Computed values

We ran PBEsol on Co (Fm-3m) and found that its elastic tensor component C12 is 199.4 GPa, its elastic tensor component C44 is 169.2 GPa and its maximum site-projected spin moment is 1.669 μB. When it is measured, the C12 is 160 GPa (298 K) and the C44 is 92 GPa (298 K). When Co (cubic close-packed (fcc), nanocrystalline, Fm-3m) is measured, the ordered moment is 1.8 μB (film, 21.6 nm, for Co, 300 K, SQUID magnetometry).
When cubic elemental iron (Im-3m, no. 229) (initial structure: Fmmm) is calculated with LDA, the elastic tensor component C12 is 195.8 GPa, the elastic tensor component C44 is 150.6 GPa, the maximum site-projected spin moment is 1.926 μB and the ΔE vs. BCC is -1.75 meV atom⁻¹. When Fe (Im-3m) is measured, the C12 is 141 GPa (α, bcc, single crystal, 298 K), the C44 is 116.5 GPa (bcc, single crystal, 298 K) and the ordered moment is 2.2 μB (bcc, for Fe, 0 K, neutron diffraction).